Compound; Space group; System; Method; Remark; Result; experiment
PdAuGaSb; P3m1; -; PBEsol; -; "basal-plane ρλ 11.73 10⁻¹⁶ Ω m²; ρλ along the c-axis 14.02 10⁻¹⁶ Ω m²"; -
CoRuAl2; P4/mmm, No. 123; -; PBEsol; -; "aggregate shear-wave velocity V_S 4.145 km s⁻¹; Debye temperature from elastic constants 593.2 K"; -
KNa3O2; Pn-3m; -; PET-OMAD-S (machine-learned potential); -; "shear modulus (VRH average) 9.87 GPa; modulus of elasticity (Hill average) 27.49 GPa; frequency of the highest optical mode at Γ in the computed cell 395.5 cm-1; energy relative to the composition-weighted average of Na2O and K2O in their Fm-3m forms 65.67 meV per atom; Poisson's ratio ν_H in the Hill approximation 0.393; longitudinal sound velocity v_l (polycrystalline) 4.853 km s⁻¹"; -
cubic boron arsenide; F-43m, No. 216; P = 7.5 GPa; PBEsol; without LO-TO splitting; maximum zone-center phonon frequency (no LO-TO splitting) 727 cm-1; BAs (zinc blende, F-43m) at ambient pressure: highest zone-centre phonon = 697.7 cm⁻¹ (single crystal, Raman spectroscopy)